Within PBEsol, FeNiB (space group Ima2, No. 46) (at 8 GPa) is found to have a density of states within about 0.2 eV of the Fermi energy of 0.781 states/eV per atom, a spin polarization P close to the Fermi level of -32.35 % and a maximum atom-resolved spin moment of 1.729 Bohr magnetons.
Within HSE06@PBE, monoclinic aluminum orthoniobate (space group C2/m, No. 12) (cell parameters taken from GaNbO<sub>4</sub>) is found to have a calculated E<sub>g</sub> of 5.55 eV.
W<sub>7</sub>Nb (space group P-4m2, No. 115) (+1.6% axial strain in the [100] direction) was studied in LAK (remark: doubtful), where its density of states within about 0.2 eV of the Fermi energy equals 0.462 states/eV per atom.
Within PBEsol, orthorhombic nickel monogermanide (space group Pnma, No. 62) (+2% (001) biaxial strain) is found to have a volume of 13.3 Å³/atom. Experiment gives unstrained NiGe (Pnma) a volume of 13.40 Å³/atom (diffraction).
SnSiO<sub>4</sub> (space group Cmmm, No. 65) (under +5.4% shear between [100] and [001]) was studied in rigid-ion Morse (force field), where its lowest zone-center optical phonon frequency (negative if imaginary) equals -222.3 cm^-1.
Within PET-OMAD-S (machine-learned potential), Ti<sub>2</sub>Pt<sub>2</sub>SiGe (space group P-4m2, No. 115) (-3.6% axial strain in the [100] direction) is found to have a lowest zone-center optical phonon frequency (negative if imaginary) of 105.1 cm^-1.
TiNbFe<sub>4</sub> (space group P3m1, No. 156) was studied in PBE, where its calculated band gap on the k-point mesh, which may exceed the true gap (0 if below 0.1 eV) equals 0.00 eV.
InGa<sub>3</sub>N<sub>4</sub> (space group P3m1, No. 156) was studied in GW (G0W0@PBEsol), where its calculated E<sub>g</sub> equals 1.27 eV. Experiment gives In0.25Ga0.75N (alloy, wurtzite, P63mc) a band gap of 2.71 eV (film, spectroscopic ellipsometry).
Within MACE-MPA-0 (machine-learned potential), SnGeTe<sub>2</sub> (space group Cm, No. 8) (remark: without LO-TO splitting) is found to have a top zone-centre optical mode of 152 cm^-1.
Within PBE, VTaC<sub>2</sub> (space group R-3m, No. 166) (+1.5% axial strain in the [0001] direction) is found to have a unit-cell parameter a of 3.068 Å, a c of 15.11 Å, a D<sub>calc</sub> of 10.35 g/cm³, a ⟨d<sub>NN</sub>⟩ of 2.156 Å, a minimum first-shell distance around V of 2.139 Å and a d<sub>max</sub> from V to its first coordination shell of 2.139 Å.
Within LDA (VWN), CaPd<sub>2</sub>Ge<sub>2</sub> (space group I4/mmm, No. 139) is found to have a density of states within about 0.2 eV of the Fermi energy of 0.532 states/eV per atom.
Within r2SCAN+rVV10, InScN<sub>2</sub> (space group P3m1, No. 156) (cell parameters taken from YScN<sub>2</sub>) is found to have a calculated lowest direct bandgap of 1.692 eV.